Calculated properties

Sc2Cl3 (space group C2/m), gap: HSE06, wavelength: 589, thickness: 500; r2SCAN+rVV10 with independent particles and HSE06's gap, at long wavelengths; static refractive index in the independent-particle approximation 2.86; independent-particle birefringence Δn in the long-wavelength limit 0.416
Cs2Te3 (space group Fmmm); DFT (PBE); magnetic moment 0.00 μ_B/atom
B1 NaBr; r2SCAN meta-GGA; atomic volume 26.3 Å3/atom; vs experimental value: volume = 26.64 Å³/atom (diffraction)
Li3V2B6 (space group P-6m2); r2SCAN meta-GGA; magnetic moment 0.00 μ_B/atom
MgNi2Ge (space group Fm-3m); r2SCAN meta-GGA; mass density 7.14 g/cm3; formation energy with respect to competing phases 115 meV/atom; cohesive energy (E_coh) 3.97 eV per atom; N(E_F) 0.51 per eV per atom
Pd3In (space group P63/mmc); DFT (PBE); rigidity modulus 38 GPa; modulus of elasticity in tension 104 GPa
KHgPb (space group P63/mmc); r2SCAN meta-GGA; E_f -0.20 eV per atom
V2FeC2 (space group Cmcm); r2SCAN meta-GGA; atomic volume 9.3 Å3/atom
NaCl-type RaO; r2SCAN+rVV10; calculated band gap 2.12 eV
MgSnP2 (space group P41212); r2SCAN meta-GGA; atomic volume 26.2 Å3/atom
Lu3Ni2Tl4 (space group P-6); r2SCAN meta-GGA; atomic volume 21.2 Å3/atom
NaScW2O8 (space group P2); r2SCAN meta-GGA; magnetic moment 0.00 μ_B/atom
Na2BaSiO4 (space group P-1); r2SCAN meta-GGA; atomic volume 15.1 Å3/atom
LiSbO3 (space group R3c); HSE06 hybrid DFT; calculated minimum direct energy gap 3.89 eV
Be5B12 (space group R3m); r2SCANh; atomic volume 7.5 Å3/atom
Cs3BiO3 (space group P213); HSEsol; E_f -1.36 eV per atom